PBEsol+U run on PbNb₂O₆ (No. 12) finished: volume per atom = 14.7 Å^3/atom [lab value: PbNb2O6 (R3m): volume = 13.62 Å³/atom (diffraction)]